DFT results

A sheet of TiZrHf2N4Br4 was studied in r2SCAN (remark: doubtful), where its ionization potential (IP) equals 6.69 eV.
Within PBEsol, Pb4TeSe3 in Pm-3m, #221 (-1.2% [111] uniaxial strain) is found to have a lowest Γ-point phonon frequency excluding acoustic modes (imaginary reported as negative) of 10.97 cm^-1.
ScNaF4 in R-3m (+2.4% uniaxial strain along [0001]) was studied in PBE, where its a-axis lattice constant equals 3.759 Å, its unit-cell parameter c equals 18.92 Å, its crystal density equals 3.098 g/cm^3, its mean nearest-neighbour (NN) spacing equals 2.158 Å, its minimum distance from F to its nearest neighbors equals 2.019 Å and its longest F–neighbour distance in the first coordination sphere equals 2.676 Å.
tetragonal rutile stannic oxide (uniaxial [001] strain of +1.6%, laterally clamped) was studied in PBE+D3(BJ), where its elastic strain energy equals 3.453 meV/atom and its σ_uniaxial (tensile > 0) equals 5.845 GPa.
Nb2Mn4O9 in P-3c1, #165 was studied in PBE+U, where its a-axis lattice constant equals 5.391 Å and its unit-cell parameter c equals 14.52 Å. As measured, it has a = 5.326, c = 14.307 Å (synchrotron powder X-ray diffraction).
ZnCo3F8 in P2/m, #10 was studied in PBE, where its a-axis lattice constant equals 4.736 Å, its lattice constant b equals 3.222 Å, its unit-cell parameter c equals 9.472 Å, its crystal density equals 4.529 g/cm^3, its mean nearest-neighbour (NN) spacing equals 2.033 Å and its interaxial angle β in the conventional cell equals 90.04 °.
LuTaO4 (lutetium tantalate) in Immm, #71 was studied in MACE-MPA-0+D3(BJ) (machine-learned potential), where its average volume per atom equals 12.8 Å³ per atom. In experiments on LuTaO4 (P2/c), the volume is 11.92 Å³/atom (diffraction).
RuIrTi2Si4 in Pm, #6 was studied in PBE, where its calculated band gap E_g equals 0.00 eV.
CsGeBrI2 in P4/mmm, #123 was studied in PBEsol (remark: doubtful: the gap is so narrow that the bands may be inverted), where its conduction-band effective mass equals 0.06 mₑ.
Within MACE-MPA-0 (machine-learned potential), Sn3Sr2BaO9 in P-3m1, #164 is found to have a lowest Γ-point phonon frequency excluding acoustic modes (imaginary reported as negative) of -122.9 cm^-1.
RuCuBaAs2 in I-4m2, #119 (+3% [001] uniaxial strain) was studied in PBE, where its mean transverse strain ε_trans equals -1.007 %.
SnC (tin carbide) in P6_3mc, #186 (-1.6% [1-100] uniaxial strain) was studied in PBEsol, where its elastic strain energy equals 3.156 meV/atom and its σ_uniaxial (tensile > 0) equals -3.777 GPa.
Within PBE, Be3Cd5Te8 in Cm, #8 is found to have an E_f of -0.36 eV per atom.
Fe4CdO7 in C2/c, #15 was studied in PBE+U, where its net magnetic moment μ equals 0.00 Bohr magnetons per atom.
A sheet of HfSTe was studied in revPBE (remark: doubtful: it includes the strain energy of another functional's geometry), where its E_f equals -1.03 eV per atom.
Within MACE-MPA-0 (machine-learned potential), Al2YLuO6 in Imm2, #44 is found to have an incompressibility of 179 GPa.
InScN2 in P4/mmm, #123 was studied in PBE, where its crystal density equals 6.317 g/cm^3, its mean nearest-neighbour (NN) spacing equals 2.302 Å, its a-axis lattice constant equals 3.255 Å, its unit-cell parameter c equals 4.659 Å and its average In-site bond length (6 nearest neighbors) equals 2.311 Å.
Within PBEsol, Sb2TiAlO6 in Pmm2, #25 is found to have a net magnetic moment μ of 0.07 Bohr magnetons per atom.
Cs2PdC2 in P-3m1 was studied in r²SCAN+D3(BJ)-ATM, where its isotropic shear modulus μ (Hill approximation) equals 12.66 GPa, its Young's modulus E in the Hill approximation equals 33.65 GPa, its second-order elastic constant C11 equals 34.87 GPa, its second-order elastic constant C12 equals 19.02 GPa and its second-order elastic constant C13 equals 10.44 GPa.
Within r2SCAN, Li5VF8 in Cmmm is found to have a net magnetic moment μ of 0.14 Bohr magnetons per atom.
Within r2SCAN, Mo2SSe2Te in Pm, #6 (-1% [010] uniaxial strain) is found to have a calculated lowest direct band-gap energy E_dir of 1.078 eV.
WMoN2 in P-6m2, #187 (ordered, space group P-6m2, 6% unlike pairs) was studied in PBE, where its E_f equals -0.28 eV per atom.
Au2BrI in Amm2, #38 was studied in PBE+D3(BJ), where its average volume per atom equals 28.0 Å³ per atom.
MoTiN2 in P6_3/mmc, #194 (-3% biaxial strain parallel to (0001), zero out-of-plane strain) was studied in AM05, where its density of electronic states g(E) within roughly 0.2 eV on either side of the Fermi level equals 0.561 states/eV per atom.